r2SCAN meta-GGA run on GaAlNSb (No. 156) finished: N(E) within ~0.2 eV of EF = 0.271 states/eV per atom, mean Fermi speed = 5.453 10⁵ m/s
LDA (VWN) run on MnCoSi (P-62m) finished: N(E) within ~0.2 eV of EF = 0.849 states/eV per atom, spin polarization near EF = -16.33 %, maximum local spin moment = 2.560 Bohr magnetons; vs experiment: MnCoSi (Pnma): ordered moment 2.2 μB (powder, for Mn, neutron diffraction)
DFT (PBEsol) run on Ni-Au-Ga compound Ni₃Au₂Ga₂ (No. 12), with the lattice vectors of Pd₃Au₂Ga₂ finished: N(E) within ~0.2 eV of EF = 0.634 states/eV per atom, Voigt–Reuss–Hill shear modulus = 12.51 GPa, E_VRH = 35.53 GPa, Poisson's ratio (Voigt–Reuss–Hill average) = 0.420, longitudinal acoustic velocity (polycrystalline average) = 2.904 km s⁻¹, transverse acoustic velocity vT in polycrystalline form = 1.078 km s⁻¹
MN15-L run on niobium silicide Nb₃Si₂ (No. 127), ε_biax = -1% in the (110) plane finished: N(E) within ~0.2 eV of EF = 0.651 states/eV per atom
DFT (PBEsol) run on Nb-Mo-Co compound NbMoCo₄ (No. 216), with the lattice vectors of MnNbCo₄ finished: N(E) within ~0.2 eV of EF = 1.776 states/eV per atom
OFR2 run on Mn5Fe2Pt3 (P4/mmm) finished: N(E) within ~0.2 eV of EF = 0.623 states/eV per atom, spin polarization near EF = 50.27 %, maximum local spin moment = 3.763 Bohr magnetons
DFT (PBEsol) run on Ru-Co compound Ru₄Co₅ (No. 139) finished: N(E) within ~0.2 eV of EF = 1.228 states/eV per atom, spin polarization near EF = -6.88 %, Voigt–Reuss–Hill shear modulus = 178.6 GPa, E_VRH = 445.6 GPa, C11 = 571.5 GPa, C12 = 115.8 GPa
r²SCAN+SOC run on ruthenium vanadium molybdenum nitride RuVMo₂N₂ (No. 38) finished: N(E) within ~0.2 eV of EF = 0.855 states/eV per atom
WC run on Zn7Al (Fm-3m) finished: N(E) within ~0.2 eV of EF = 0.278 states/eV per atom
DFT (PBEsol) run on Ag-Mg-Tl compound Ag₄Mg₅Tl (No. 123), ε_biax = +1.5% in the (001) plane finished: N(E) within ~0.2 eV of EF = 0.297 states/eV per atom, average in-plane stress (tensile positive) = 1.394 GPa
DFT (PBEsol) run on Ca-La-Zn compound CaLa₂Zn₆ (No. 191) finished: N(E) within ~0.2 eV of EF = 0.787 states/eV per atom
DFT-LDA run on zirconium niobium germanide Zr₂Nb₂Ge₃ (No. 12), ε_biax = +2.25% in the (001) plane finished: N(E) within ~0.2 eV of EF = 0.466 states/eV per atom
r2SCAN meta-GGA run on Co-Pd-Ni compound Co₂Pd₂Ni₃ (No. 12) finished: N(E) within ~0.2 eV of EF = 0.818 states/eV per atom, spin polarization near EF = -71.34 %, maximum local spin moment = 2.150 Bohr magnetons
WC run on Ti2Zr2O (P4/mmm), +1.6% biaxial strain in the (110) plane, other dimensions held finished: N(E) within ~0.2 eV of EF = 1.129 states/eV per atom
DFT-LDA run on FeIr4Ni2Pd (Pm) finished: N(E) within ~0.2 eV of EF = 1.476 states/eV per atom, spin polarization near EF = -4.94 %, maximum local spin moment = 2.500 Bohr magnetons
rVV10 run on Fe-Co compound Fe₆Co (No. 166), pressure: 3 GPa finished: N(E) within ~0.2 eV of EF = 0.871 states/eV per atom, spin polarization near EF = 37.08 %, maximum local spin moment = 2.505 Bohr magnetons, E_MAE (easy axis > 0) = 0.003 meV atom⁻¹, volumetric magnetocrystalline anisotropy Kmc (positive for easy axis, negative for easy plane) = 0.044 MJ/m³, μ_orb of the most magnetic element = 0.048 Bohr magnetons
DFT-LDA run on Mn (No. 194), P = 10 GPa, initial space group P63/mmc finished: N(E) within ~0.2 eV of EF = 1.242 states/eV per atom
HSE06 hybrid DFT run on Mg2LaSmCu4 (P-6m2), +0.5% uniaxial strain along [0001] finished: N(E) within ~0.2 eV of EF = 0.520 states/eV per atom, spin polarization near EF = 18.41 %, maximum local spin moment = 5.710 Bohr magnetons
DFT (PBEsol) run on Sc-V-Ru compound Sc₃VRu₄ (No. 166) finished: N(E) within ~0.2 eV of EF = 0.570 states/eV per atom
r2SCAN meta-GGA run on scandium niobium phosphide Sc₄NbP₅ (No. 71) finished: N(E) within ~0.2 eV of EF = 0.252 states/eV per atom
optB88-vdW run on Ni-Ru-Cu compound NiRuCu₃ (No. 44), +2.25% shear, axes [010] and [100] finished: N(E) within ~0.2 eV of EF = 0.896 states/eV per atom
SG4 run on La-Ir-Zn compound La₄Ir₃Zn (No. 25), +4.5% strain along the [100] axis, no transverse cell relaxation finished: N(E) within ~0.2 eV of EF = 0.680 states/eV per atom, energy relative to the unstrained structure = 15.14 meV atom⁻¹, uniaxial stress σ (positive in tension) = 4.475 GPa
r2SCAN meta-GGA run on Pt-Cu-Al compound PtCu₃Al₄ (No. 123) finished: N(E) within ~0.2 eV of EF = 0.229 states/eV per atom
PBEsol+SOC run on Mn-Co-Al compound MnCo₂Al₃ (No. 123) finished: N(E) within ~0.2 eV of EF = 0.500 states/eV per atom, maximum local spin moment = 1.943 Bohr magnetons, max. abs. orbital moment on a single atom = 0.035 Bohr magnetons
HSE06 hybrid DFT run on Ru-Ni-Al compound Ru₄NiAl₅ (No. 12), with the lattice vectors of Ru₄NiSi₅ finished: N(E) within ~0.2 eV of EF = 0.231 states/eV per atom
TM run on SrMgPd2Cd (I-4m2) finished: N(E) within ~0.2 eV of EF = 0.388 states/eV per atom
DFT (PBEsol) run on body-centered cubic V, ε_biax = +1% in the (111) plane finished: N(E) within ~0.2 eV of EF = 1.730 states/eV per atom, mean Fermi speed = 4.072 10⁵ m/s, energy relative to the unstrained structure = -0.415 meV atom⁻¹, average in-plane stress (tensile positive) = 0.140 GPa
vdW-DF3-opt1 run on monteponite (CdO) finished: N(E) within ~0.2 eV of EF = 0.244 states/eV per atom, mean Fermi speed = 2.350 10⁵ m/s
HISS run on W-Mo compound WMo₈ (No. 139) finished: N(E) within ~0.2 eV of EF = 0.378 states/eV per atom
MGGAC run on Co3Al2 (P4/mmm) finished: N(E) within ~0.2 eV of EF = 0.475 states/eV per atom, spin polarization near EF = -42.12 %, maximum local spin moment = 2.138 Bohr magnetons
r2SCAN meta-GGA run on HfAu2 (I4/mmm), at 9 GPa finished: N(E) within ~0.2 eV of EF = 0.452 states/eV per atom, mean Fermi speed = 3.188 10⁵ m/s
OFR2 run on MnCu5Sb (P4/mmm) finished: N(E) within ~0.2 eV of EF = 0.422 states/eV per atom, spin polarization near EF = -18.22 %, maximum local spin moment = 3.736 Bohr magnetons